HgZnSeTe (space group P3m1, trigonal), (001) biaxial strain, ε = +3% by Stillinger-Weber (force field) -> atomic volume 29 Å3/atom
In2AgNi2Pd (space group Cmmm, orthorhombic) by AM05 -> atomic volume 17 Å3/atom
Zr2HfS2Se4 (space group P3m1, trigonal), under 3 GPa pressure by r²SCAN+D3(BJ) -> atomic volume 23 Å3/atom
LaCa4B3O10 (space group Cm, monoclinic), under 10 GPa pressure by MACE-MPA-0 (machine-learned potential) -> atomic volume 12 Å3/atom; vs experiment: LaCa4B3O10 (Cm) at ambient pressure: volume = 13.01 Å³/atom (diffraction)
TiTaGaC (space group P-3m1), +3% biaxial strain in the (0001) plane by optB88-vdW -> atomic volume 15 Å3/atom
Al2AsSb (space group P3m1), at 1.5 GPa by GGA-PBEsol -> atomic volume 25 Å3/atom
Si2Se (space group Cmcm, orthorhombic), under 2 GPa pressure by r²SCAN+rVV10 -> atomic volume 22 Å3/atom
aluminum niobate (space group Pnc2, orthorhombic), +1.6% [100] uniaxial strain by HSE -> atomic volume 10 Å3/atom
PdPtTa2 (space group Amm2, orthorhombic) by vdW-DF2 -> atomic volume 18 Å3/atom
Cu2AgPS4 (space group Pmn2_1, orthorhombic), (001) biaxial strain, ε = +0.8% by PBEsol+D3 -> atomic volume 18 Å3/atom
kotulskite (palladium monotelluride), -0.75% [0001] uniaxial strain by HSE -> atomic volume 21 Å3/atom; vs experiment: unstrained PdTe (P63/mmc): volume = 21.17 Å³/atom (diffraction)
Sn3Cd5Se8 (space group R-3m, rhombohedral), (0001) biaxial strain, ε = +3% by GGA-PBEsol -> atomic volume 24 Å3/atom
rhombohedral tricalcium silicate (space group R3m, rhombohedral) by rigid-ion Morse (force field) -> atomic volume 14 Å3/atom; vs experiment: volume = 13.10 Å³/atom (diffraction)
cubic perovskite BaMoO3 (space group Pm-3m), -2% uniaxial strain along [111] by GGA-PBEsol -> atomic volume 13 Å3/atom
PtCl3I (space group C2/m, monoclinic), (001) biaxial strain, ε = +1.2% by r²SCAN+D3(BJ) -> atomic volume 25 Å3/atom
AlIn4P2Sb3 (space group R3m, rhombohedral) by BEEF-vdW -> atomic volume 32 Å3/atom